First-principles data

PBEsol predicts that PtPb4 intermetallic (P4/nbm) (-2.25% isotropic strain within the (100) plane) has a c-axis lattice parameter of 5.751 Å, a theoretical density of 13.11 g/cm3, a mean NN distance of 2.875 Å, a minimum distance from Pb to its nearest neighbors of 2.875 Å, a d_max from Pb to its first coordination shell of 3.739 Å and an ε_⊥ (normal to the (100) plane) of 2.414 %. When unstrained PtPb4 (P4/nbm) is measured, a = 6.664, c = 5.978 Å (diffraction).
PBE gives SmZnSi (samarium zinc silicide) (P4/nmm) (ε_[100] = -1.5%, uniaxial) a c-axis lattice parameter of 7.111 Å, a theoretical density of 6.467 g/cm3, a mean NN distance of 2.754 Å, a minimum distance from Si to its nearest neighbors of 2.592 Å, a d_max from Si to its first coordination shell of 2.622 Å and a mean strain normal to the load axis of 0.389 %.
PBE gives Pb2SnTiO6 (lead tin titanium oxide) (I4/m) (-1% isotropic strain within the (100) plane) a c-axis lattice parameter of 8.083 Å, a theoretical density of 8.598 g/cm3, a mean NN distance of 2.117 Å, a minimum distance from Sn to its nearest neighbors of 2.073 Å, a d_max from Sn to its first coordination shell of 2.086 Å and an ε_⊥ (normal to the (100) plane) of 0.892 %.
PBEsol gives RbN2 (rubidium nitride) (I4/mmm) (-0.75% isotropic strain within the (100) plane) a c-axis lattice parameter of 6.785 Å, a theoretical density of 3.025 g/cm3, a mean NN distance of 1.718 Å, a minimum distance from N to its nearest neighbors of 1.174 Å, a d_max from N to its first coordination shell of 1.174 Å and an ε_⊥ (normal to the (100) plane) of 0.877 %.